magnesium zinc oxide MgZnO₂ [P4/mmm]
functional: DFT (LDA)
computed minimum direct band gap: 2.845 eV
experimental value: MgZnO2 (alloy, P63mc): band gap = 4.5 eV (film)

Ge₃N₈Si₃ [Pm]
functional: PBE0@PBE
computed minimum direct band gap: 5.635 eV